Calculated properties

HgNa$_{3}$ in Fm$\bar{3}$m, at 1.5 GPa by PBEsol -> volume 25.0 Å³/atom
Al$_{2}$GaInS$_{5}$O in P1, +1.5% biaxial strain in the (001) plane by r²SCAN -> mean electron effective mass 0.23 m_e
ordered Mg$_{0.25}$Cd$_{0.5}$Hg$_{0.25}$Se in Pmm2, +3% uniaxial strain along [010], other dimensions held by HSE06@PBE -> calculated band gap 1.12 eV
NbW6 in C2/m, +1% biaxial strain in the (001) plane by PBE -> longest distance from Nb to its first shell of neighbours 2.823 Å, strain normal to the (001) plane -0.834 %
ordered Si$_{0.5}$Ge$_{0.5}$ in Pmm2 by Tersoff (force field) -> bulk modulus 86 GPa
SrCaZr2O6 in Imm2 by PBE -> mean electron effective mass 0.74 m_e
WMo3N4 in P-3m1 by PET-OMat-S (machine-learned potential) -> volume 10.1 Å³/atom
rock salt AlSb by PET-OMAD-S (machine-learned potential) -> volume 23.0 Å³/atom; vs experiment: AlSb (F-43m): volume 28.86 Å³/atom (diffraction)
GaInNAs in P3m1, +2.4% uniaxial strain along [1-100] by revTPSS -> density of states at the Fermi level 0.357 states/eV per atom
Al$_{6}$NbTi in P4/mmm by PBE -> formation energy -0.42 eV/atom
SnTiPb$_{2}$O$_{6}$ in P4/mmm, at 6 GPa by PBE -> hole mass (harmonic mean over directions) 0.486 m_e
TaV$_{4}$CrO$_{12}$ in Cmmm by PBE -> calculated band gap 0.00 eV
rutile TiO$_{2}$ in P4$_{2}$/mnm by LDA -> volume 10.1 Å³/atom; vs experiment: volume 10.38 Å³/atom (diffraction)
In$_{4}$Cu$_{7}$Ni in P$\bar{3}$m1, at 4 GPa by PBEsol -> volume 13.9 Å³/atom
GaYN$_{2}$ in P3m1, +1.2% biaxial strain in the (0001) plane by PBE -> volume 15.4 Å³/atom
argutite (GeO$_{2}$), started as Pnnm by PBE0 -> calculated band gap 3.52 eV; vs experiment: band gap 4.6 eV (rutile)